## tetragonal intermetallic MnFeCo6 (P4/mmm), (100) in-plane biaxial strain of +2.4%
DFT-PBE results
net moment: 1.52 μB/atom

## trigonal WVSSe3 (P3m1)
DFT-r2SCAN results
density of states within about 0.2 eV of the Fermi level: 0.078 states/eV per atom
spin polarisation near the Fermi level: -50.27 %
largest spin moment on one atom: 1.067 μB

## Ti4Co5Ni (P4/mmm)
DFT-PBE results
remark: doubtful
density of states within about 0.2 eV of the Fermi level: 1.086 states/eV per atom
largest spin moment on one atom: 0.980 μB

## orthorhombic intermetallic CdZn11 (Pmm2), (100) in-plane biaxial strain of +1%
DFT-PBE results
volume: 15.9 Å³/atom

## thortveitite (scandium pyrosilicate) (C2/m), (001) in-plane biaxial strain of +1%
DFT-PBE results
lattice constant a: 6.626 Å
lattice constant b: 8.673 Å
lattice constant c: 4.697 Å
density: 3.262 g/cm³
mean distance to the nearest neighbour: 1.728 Å
shortest distance from Sc to its first shell of neighbours: 2.112 Å
expt.: Sc2Si2O7 (C2/m): a = 6.505, b = 8.501, c = 4.68 Å (295 K, powder X-ray diffraction, on the paper's own axes); unstrained Sc2Si2O7 (thortveitite, C2/m): density 3.3 g/cm³

## LaNd3Zr4O14 (R-3m)
DFT-r2SCAN results
net moment: 0.41 μB/atom

## orthorhombic Al2GaBN4 (Pmm2)
HSE06@PBE results
theoretical band gap: 3.93 eV

## Ba2TiSnO6 (Pmm2), -1% biaxial strain in the (001) plane
WC results
theoretical band gap: 1.85 eV

## K4Cl3Br (R-3m), +2% biaxial strain in the (0001) plane
DFT-r2SCAN results
theoretical band gap: 5.24 eV

## AgInTe2 (R3m)
MACE-MPA-0 (machine-learned potential) results
volume: 35.2 Å³/atom
expt.: AgInTe2 (I-42d): volume 33.02 Å³/atom (diffraction)

## bcc columbium
DFT-PBE results
density of states within about 0.2 eV of the Fermi level: 1.535 states/eV per atom
mean Fermi velocity: 5.535 10⁵ m/s

## trigonal PbHgSTe (P3m1)
MACE-MPA-0 (machine-learned potential) results
bulk modulus: 29 GPa

## trigonal MnTaP2 (manganese tantalum phosphide) (P-3m1)
MACE-MPA-0 (machine-learned potential) results
remark: without LO-TO splitting
top optical phonon: 307 cm-1

## zinc blende indium monophosphide, (001) in-plane biaxial strain of +1%
DFT (LDA) results
remark: without LO-TO splitting
top optical phonon: 304 cm-1
expt.: unstrained InP (zincblende, F-43m): highest zone-centre phonon 308.2 cm⁻¹ (4.2 K, quoted from earlier work)

## trigonal Al2B2N3P (P3m1)
PBE+D3(BJ) results
density of states within about 0.2 eV of the Fermi level: 0.223 states/eV per atom

## orthorhombic SrCaHf2O6 (strontium calcium hafnium oxide) (Pmm2)
WC results
remark: doubtful: it includes the strain energy of another functional's geometry
energy of formation: -3.48 eV/atom

## orthorhombic KRb3Ni2O4 (potassium rubidium nickel oxide) (Amm2)
DFT-PBE results
lattice constant a: 5.935 Å
lattice constant b: 5.941 Å
lattice constant c: 13.07 Å
density: 3.438 g/cm³
mean distance to the nearest neighbour: 2.165 Å
shortest distance from O to its first shell of neighbours: 1.697 Å

## VReS2Te2 (P-6m2), -0.75% biaxial strain in the (0001) plane
rev-vdW-DF2 results
volume: 20.0 Å³/atom

## trigonal SiSe2 (silicon(IV) selenide) (P3_121), (0001) in-plane biaxial strain of +1%
DFT-PBEsol results
strain normal to the (0001) plane: -0.201 %

## cubic intermetallic TiPtAl2 (Fm-3m)
DFT-r2SCAN results
density of states within about 0.2 eV of the Fermi level: 0.443 states/eV per atom
mean Fermi velocity: 4.363 10⁵ m/s
spin polarisation near the Fermi level: 81.25 %
shear modulus (Hill average): 72.62 GPa
Young's modulus (Hill average): 188.2 GPa
elastic constant C11: 221.6 GPa

## tetragonal La2AgGaSb4 (lanthanum silver gallium antimonide) (P-4m2)
DFT (LDA) results
density of states within about 0.2 eV of the Fermi level: 0.429 states/eV per atom

## hexagonal HfRhGe (hafnium rhodium germanide) (P-62m), uniaxial strain ε = -1% along [0001]
DFT-r2SCAN results
lattice constant a: 6.596 Å
lattice constant c: 3.874 Å
density: 12.08 g/cm³
mean distance to the nearest neighbour: 2.605 Å
shortest distance from Hf to its first shell of neighbours: 2.761 Å
longest distance from Hf to its first shell of neighbours: 3.409 Å
expt.: unstrained HfRhGe (P-62m): a = 6.591, c = 3.882 Å (X-ray powder diffraction)

## trigonal AlScO3 (aluminum scandium oxide) (P3m1)
PBE+D3(BJ) results
energy of formation: -3.19 eV/atom

## B2 NbRu (Pm-3m)
rSCAN results
density of states within about 0.2 eV of the Fermi level: 1.574 states/eV per atom
mean Fermi velocity: 3.401 10⁵ m/s